First-principles data

* Na2HfF6 in P-62m: PBEsol cell volume per atom 11 Å^3/atom
* trigonal GaAl5P5Sb in #156: mBEEF cell volume per atom 22 Å^3/atom
* monoclinic NaAlSe2 in #15, -0.8% isotropic strain within the (001) plane: r2SCAN cell volume per atom 25 Å^3/atom
* rhombohedral aluminum carbide in #166, -2% isotropic strain within the (10-10) plane: PBEsol cell volume per atom 11 Å^3/atom [observed: unstrained Al4C3 (R-3m): volume = 11.42 Å³/atom (diffraction)]